nickel oxide (space group R-3m), +3.6% shear strain between [1-100] and [0001]
functional: vdW-DF
magnetic moment: 0.00 μB/atom

RuCoPdSi$_6$ (space group I4mm), +2.4% biaxial strain in the (110) plane
functional: GGA-PBE
lattice constant a: 3.824 Å
lattice constant c: 18.41 Å
density: 5.374 g/cm³
mean distance to the nearest neighbour: 2.396 Å
shortest distance from Ru to its first shell of neighbours: 2.453 Å
longest distance from Ru to its first shell of neighbours: 2.491 Å

hexagonal-diamond Ge (space group P63/mmc), +2.4% uniaxial strain along [11-20]
functional: GFN1-xTB (tight binding)
volume: 24.6 Å³/atom
experiment: unstrained Ge (Fd-3m): volume = 22.63 Å³/atom (298 K, diffraction)

InGaNSb (space group R3m), +1% biaxial strain in the (0001) plane
functional: r²SCAN+D3(BJ)
density of states within about 0.2 eV of the Fermi level: 0.148 states/eV per atom

Pd2AuAg (space group C2/m)
functional: GGA-PBE
volume: 16.5 Å³/atom

Pb2TiTaO6 (space group I4/m)
functional: GGA-PBEsol
volume: 12.6 Å³/atom

GeSi5N8 (space group Pm), +1.5% biaxial strain in the (001) plane
functional: AM05
calculated smallest direct gap: 3.904 eV

Cs$_3$NbO$_8$ (space group I-42m)
functional: r²SCAN
density: 4.492 g/cm³
mean distance to the nearest neighbour: 1.902 Å
lattice constant a: 7.438 Å
lattice constant c: 8.280 Å
mean distance from the Cs site to its first shell of neighbours: 3.220 Å
experiment: a = 7.395 Å (powder X-ray diffraction)

C15 TiCo$_2$ (space group Fd-3m)
functional: PET-OMat-S (machine-learned potential)
lowest optical phonon at the zone centre (negative if imaginary): 52.02 cm⁻¹

GdZnTl (space group P63/mmc)
functional: GGA-PBEsol
volume: 22.6 Å³/atom

WMo$_7$ (space group P2/m), -1.2% biaxial strain in the (100) plane
functional: DFT-LDA
volume: 15.0 Å³/atom

RuCoPtSi$_6$ (space group P3m1), +2.25% shear strain between [1-100] and [0001]
functional: GGA-PBEsol
density of states within about 0.2 eV of the Fermi level: 0.379 states/eV per atom
energy relative to the unstrained cell: 2.681 meV/atom
shear stress: 1.014 GPa